GFN1-xTB (tight binding) run on orthorhombic ordered Hf0.25Ti0.75O2 (Cmmm), (010) plane strained biaxially by +1.5%, remaining dimensions unchanged finished: hole effective mass m_h* harmonically averaged over directions = 0.797 m_0, E_strain = 4.967 meV per atom, average in-plane normal stress (+ tensile, − compressive) = 5.289 GPa
HSE06@PBE run on ordered W0.5Mo0.5Te2, sheet finished: E_vac − E_VBM = 4.88 eV
GFN1-xTB (tight binding) run on Mo4S4Se3Te (P3m1), +0.75% biaxial strain in the (0001) plane (remark: doubtful: it relaxed to a cell whose proportions differ from the given one's by over 8%) finished: average volume per atom = 19.1 Å³/atom
DFT (r2SCAN) run on tetragonal SrCuMnAs2 (I-4m2) finished: unit-cell parameter a = 4.061 angstrom, length of lattice vector c = 12.51 angstrom, density ρ = 5.731 g/cm3, average nearest-neighbour interatomic distance = 2.658 angstrom
DFT (LDA) run on CsCl-type KBr, at p = 4 GPa finished: average volume per atom = 24.9 Å³/atom [experiment: KBr (Fm-3m) at ambient pressure: volume 35.94 Å³/atom (diffraction)]
DFT (PBE) run on tetragonal ZrWO5 (I4mm) finished: average volume per atom = 19.7 Å³/atom
DFT (PBE) run on trigonal PtNiSn2 (P-3m1) finished: average volume per atom = 19.2 Å³/atom
PET-OMat-S (machine-learned potential) run on trigonal Mg3Cd3S5Se (P3m1) finished: bulk modulus K = 52 GPa